Simulation summary

HSE gives the rubidium lithium molybdenum oxide RbLiMoO₄ [Pc] a calculated VBM–CBM gap of 6.11 eV.
r²SCAN gives the sodium copper phosphide Na₂CuP [Cmcm] a formation energy of -0.47 eV/atom.
Experiment gives SrGa2O4 (P21/c) a volume of 14.42 Å³/atom (diffraction). HSE predicts that the strontium gallium oxide SrGa₂O₄ [Fd3̄m] has a mean atomic volume of 12.5 Å³ per atom.
r²SCAN gives RuAsTe [P21/c] a mean atomic volume of 19.9 Å³ per atom.
r²SCAN+rVV10 gives the niobium molybdenum nickel boride NbMo₂NiB₃ [Cmcm] a net spin moment of 0.00 μB/atom.
r²SCAN+rVV10 predicts that BaSbSe₂I [P2₁2₁2₁] has a ρ of 5.28 g cm⁻³, an energy relative to the most stable decomposition products of 61 meV per atom and an energy of cohesion of 3.60 eV/atom.
When YNbO4 (C2/c) is measured, the band gap is 4.4 eV (transmittance). When YNbO4 (β-fergusonite, C2/c) is measured, the density is 5.57 g/cm³ (calculated from cell). HSE predicts that the yttrium niobium oxide YNbO₄ [P2/c] has a calculated min. direct gap of 5.43 eV, a ρ of 5.60 g cm⁻³ and an energy relative to the most stable decomposition products of -95 meV per atom.
GGA-PBEsol gives the lithium lead silicide Li₆PbSi [P3m1] a ρ of 3.42 g cm⁻³ and a Fermi-level density of states of 0.24 per eV per atom.
r²SCAN gives the silver aluminum sulfide AgAlS₂ [P4̄m2] an electron density-of-states effective mass of 0.25 m_0, a minimum directional electron effective mass of 0.24 m_0, a largest principal value of the conduction-band effective mass tensor of 0.30 m_0, a CB to CB+1 separation ΔE at the CBM k-point of 1.29 eV, a valence-band DOS effective mass of 3.41 m_0 and a smallest principal effective mass of holes of 1.28 m_0.
r²SCAN gives KAlMo2O8 [P-4] a net spin moment of 0.00 μB/atom.
DD-r²SCANH with spin-orbit coupling gives MgZnPI [Pna21] a calculated VBM–CBM gap of 4.41 eV.
r²SCAN+rVV10 predicts that Zn₂TeI₂ [I4̄m2] has a ρ of 5.15 g cm⁻³, an energy relative to the most stable decomposition products of 6 meV per atom and an energy of cohesion of 2.37 eV/atom.
r²SCAN+U predicts that the lithium copper manganese oxide Li₃CuMnO₅ [C2/m] has a formation energy of -1.80 eV/atom.
r²SCAN gives LiKSO₄ [P6₃] a static k value of 5.2.
r²SCAN predicts that CsNa2As [Fm-3m] has a ρ of 3.67 g cm⁻³, an energy relative to the most stable decomposition products of 98 meV per atom and an energy of cohesion of 1.84 eV/atom.
r²SCAN+D4 gives ZnGeCl4 [P21/m] a net spin moment of 0.00 μB/atom.